Computed values

According to EAM (force field), B20 PtAl (P213) (at 1.5 GPa) has a V/N of 15.2 Å^3/atom.
At the PET-OMAD-S (machine-learned potential) level, YTe (P-6m2, hexagonal) shows a V/N of 28.3 Å^3/atom. Experiment gives YTe (Fm-3m) a volume of 28.30 Å³/atom (diffraction).
At the GGA-PBE level, zinc-blende GaP (-2.25% biaxial strain in the (001) plane) shows a V/N of 20.4 Å^3/atom. Measurements on unstrained GaP (F-43m) find a volume of 20.24 Å³/atom (diffraction).
At the PET-OMAD-S (machine-learned potential) level, AlB2-type VB2 (P6/mmm) (+1.5% uniaxial strain along [11-20]) shows a V/N of 7.7 Å^3/atom. Measurements on unstrained VB2 (P6/mmm) find a volume of 7.82 Å³/atom (diffraction).
According to PET-OMAD-S (machine-learned potential), TlBiTe2 (R-3m, rhombohedral) has a V/N of 33.6 Å^3/atom.
According to GGA-PBEsol, YGaN2 (P3m1, trigonal) has a V/N of 14.6 Å^3/atom.
According to GGA-PBEsol, C15 Laves phase BaRh2 has a V/N of 19.5 Å^3/atom.
According to GGA-PBE, rock-salt HfN (Fm-3m, cubic) has a V/N of 11.8 Å^3/atom. Measurements on it find a volume of 11.53 Å³/atom (diffraction).